FePd3Al4 in P4/mmm by SOGGA (remark: without LO-TO splitting) => top zone-centre optical mode 393 cm-1
In$_{2}$Al$_{2}$NP$_{3}$ in Pmm2, uniaxial strain ε = +1.5% along [010] by GFN1-xTB (tight binding) (remark: without LO-TO splitting) => top zone-centre optical mode 440 cm-1
CaCdZnS3 in Cm by r2SCAN+D3(BJ)-ATM (remark: without LO-TO splitting) => top zone-centre optical mode 317 cm-1
MgCd$_{3}$Hg$_{2}$S$_{6}$ in P3m1, uniaxial strain ε = +1.6% along [11$\bar{2}$0] by SevenNet-l3i5+D3(BJ) (machine-learned potential) (remark: without LO-TO splitting) => top zone-centre optical mode 342 cm-1
vacancy-ordered double perovskite cesium hexabromoplatinate by DFT (PBEsol) (remark: without LO-TO splitting) => top zone-centre optical mode 231 cm-1
NbGa in Cmcm by DFT (PBEsol) (remark: without LO-TO splitting) => top zone-centre optical mode 304 cm-1
Hf$_{2}$ZrS$_{6}$ in Cm, uniaxial strain ε = -1% along [100] by r2SCAN meta-GGA (remark: without LO-TO splitting) => top zone-centre optical mode 410 cm-1
B2 nickel monoaluminide in Pm$\bar{3}$m, uniaxial strain ε = +2% along [110] by PET-MAD-S 1.6 (machine-learned potential) (remark: without LO-TO splitting) => top zone-centre optical mode 308 cm-1
Sr$_{2}$PtAl in Amm2 by PET-MAD-S 1.6 (machine-learned potential) (remark: without LO-TO splitting) => top zone-centre optical mode 295 cm-1
ordered InP$_{0.5}$As$_{0.5}$ in I$\bar{4}$2d by PET-OMAD-S (machine-learned potential) (remark: without LO-TO splitting) => top zone-centre optical mode 318 cm-1
3R-MoSe2 in R3m, +1.5% uniaxial strain along [1-100] by DFT-LDA (remark: without LO-TO splitting) => top zone-centre optical mode 346 cm-1; vs experimental value: MoSe2 (monolayer, P63/mmc): highest zone-centre phonon = 355.1 cm⁻¹ (monolayer, 4 K, near-resonant Raman)
Al$_{7}$P$_{6}$Sb in R3m by DFT (PBEsol) (remark: without LO-TO splitting) => top zone-centre optical mode 455 cm-1
HfCuGe in P63/mmc by DFT (PBEsol) (remark: without LO-TO splitting) => top zone-centre optical mode 283 cm-1
zinc silicon arsenide in R3m, (11$\bar{2}$0) plane strained biaxially by -1% by PET-MAD-S 1.6 (machine-learned potential) (remark: without LO-TO splitting) => top zone-centre optical mode 458 cm-1
dizirconium silicide in I4/mcm, (001) plane strained biaxially by +0.8% by r2SCAN meta-GGA (remark: without LO-TO splitting) => top zone-centre optical mode 331 cm-1
Ga$_{2}$Al$_{3}$P$_{2}$Bi$_{3}$ in R3m by r2SCAN meta-GGA (remark: without LO-TO splitting) => top zone-centre optical mode 354 cm-1
RbLiCdO$_{2}$ in P3m1 by MACE-MPA-0 (machine-learned potential) (remark: without LO-TO splitting) => top zone-centre optical mode 467 cm-1
MoS3 in Imma by r2SCAN meta-GGA (remark: without LO-TO splitting) => top zone-centre optical mode 458 cm-1
BaSrBi$_{2}$O$_{2}$Te$_{3}$ in Cm, lattice fixed to that of BaSrBi$_{2}$O$_{2}$Se$_{3}$ by MACE-MPA-0 (machine-learned potential) (remark: without LO-TO splitting) => top zone-centre optical mode 531 cm-1
ordered Ti$_{0.5}$Hf$_{0.5}$C in R$\bar{3}$m by MACE-MPA-0 (machine-learned potential) (remark: without LO-TO splitting) => top zone-centre optical mode 687 cm-1
ordered GaP$_{0.6}$Sb$_{0.4}$ in I$\bar{4}$m2 by DFT (PBEsol) (remark: without LO-TO splitting) => top zone-centre optical mode 346 cm-1
copper germanium telluride in Imm2, (010) plane strained biaxially by -1% by DFT (PBEsol) (remark: without LO-TO splitting) => top zone-centre optical mode 219 cm-1
YCo2P2 in I4/mmm, -1.6% biaxial strain in the (100) plane by HSE06 hybrid DFT (remark: without LO-TO splitting) => top zone-centre optical mode 440 cm-1
TaVPd$_{2}$Al$_{2}$ in P$\bar{4}$m2 by DFT (PBEsol) (remark: without LO-TO splitting) => top zone-centre optical mode 324 cm-1